DFT results

We ran r2SCAN on CoPt2Cu3 [Pmmm] and found that its volume is 12.8 Å³/atom.
When YRu3Si2 [P6/mmm, hexagonal] (biaxially strained by +2% in the (10-10) plane) is calculated with PET-MAD-S 1.6 (machine-learned potential), the volume is 16.2 Å³/atom.
When SrCu2O2 [I41/amd, tetragonal] (biaxially strained by +1% in the (100) plane) is calculated with HLE16, the hole mass (harmonic mean over directions) is 1.422 m_e.
When ZnBiP [P3m1] is calculated with TM, the calculated band gap is 0.00 eV.
We ran r2SCAN on Na3Zn [Fm-3m, cubic] (remark: without LO-TO splitting) and found that its highest zone-center phonon is 154 cm-1.
When Ba2Ir3O8 [C2/m, monoclinic] is calculated with MACE-MPA-0 (machine-learned potential), the volume is 15.6 Å³/atom.
We ran EAM (force field) on FeCoPd6 [P4/mmm] and found that its shear modulus (Hill average) is 60.35 GPa, its Young's modulus (Hill average) is 164.5 GPa, its elastic constant C11 is 247.7 GPa, its elastic constant C12 is 177.0 GPa, its elastic constant C13 is 177.2 GPa and its elastic constant C33 is 245.5 GPa.
When Cs3O4F [I4/mmm, tetragonal] (at the lattice parameters of Rb3O4F) is calculated with v2-sregTM, the density of states within about 0.2 eV of the Fermi level is 1.122 states/eV per atom.
When H2MnO2 [C2/m, monoclinic] (biaxially strained by -3% in the (001) plane) is calculated with vdW-DF-C09, the volume is 8.0 Å³/atom. As measured, unstrained H2MnO2 (P-3m1) has a volume of 8.20 Å³/atom (300 K, diffraction).
We ran r2SCAN on InAlWO6 [P-31c] (+2.4% biaxial strain in the (11-20) plane) and found that its strain normal to the (11-20) plane is -1.728 %.
When In2ZnN [Cmcm, orthorhombic] (ε_[100] = +3%, uniaxial) is calculated with PBEsol, the density of states within about 0.2 eV of the Fermi level is 0.225 states/eV per atom, the energy relative to the unstrained cell is 5.684 meV/atom and the uniaxial stress, positive in tension is 3.679 GPa.
We ran LDA on TiTaRe4 [F-43m] (on the lattice of TiTaCr4) and found that its density of states within about 0.2 eV of the Fermi level is 0.888 states/eV per atom.
We ran r2SCAN on CdBe2S3 [Cc, monoclinic] and found that its calculated smallest direct gap is 3.602 eV.
We ran r2SCAN+D3(BJ) on HgInTeI [P3m1] (-1.6% biaxial strain in the (0001) plane) and found that its calculated band gap is 1.41 eV.
When ordered Cd0.6Hg0.4Te [Imm2, orthorhombic] is calculated with HSE06, the calculated band gap is 0.79 eV.
When Zr4Fe2Pt2SbAs3 [C2, monoclinic] (biaxially strained by -3% in the (100) plane) is calculated with PBEsol, the volume is 17.7 Å³/atom.
When Fe3GaN [Cmcm, orthorhombic] (+1.5% (001) biaxial strain, out-of-plane dimension fixed) is calculated with r2SCAN, the density of states within about 0.2 eV of the Fermi level is 0.710 states/eV per atom, the spin polarisation near the Fermi level is -34.61 %, the largest spin moment on one atom is 2.454 μB, the energy relative to the unstrained cell is 3.663 meV/atom and the mean in-plane stress, positive in tension is 3.508 GPa.
We ran mTASK on lithium niobite (LiNbO2) (ε_[1-100] = -1.5%, uniaxial) and found that its hole mass (harmonic mean over directions) is 0.667 m_e.
When Cd8Cu [C2/m] is calculated with PET-OMat-S (machine-learned potential), the volume is 21.7 Å³/atom.
We ran PBEsol on Li2CrBr5 [Cm, monoclinic] and found that its density is 3.725 g/cm³, its mean distance to the nearest neighbour is 2.504 Å, its lattice constant a is 10.27 Å, its lattice constant b is 8.993 Å, its lattice constant c is 10.29 Å and its β of the conventional cell is 119.1 °.
When NbAuGa [P-6m2, hexagonal] (at the lattice parameters of ZrAuGa) is calculated with PET-MAD-S 1.6 (machine-learned potential), the bulk modulus is 106 GPa.
When Hf2SnTe6 [C2/m, monoclinic] is calculated with r2SCAN+D3(BJ), the volume is 32.3 Å³/atom.
We ran BEEF-vdW on Mo2CrSi6 [C222, orthorhombic] and found that its volume is 13.0 Å³/atom.
We ran BLYP on MnRh2Cd4 [P4/mmm, tetragonal] (remark: doubtful: it includes the strain energy of another functional's geometry) and found that its formation energy is 0.04 eV/atom.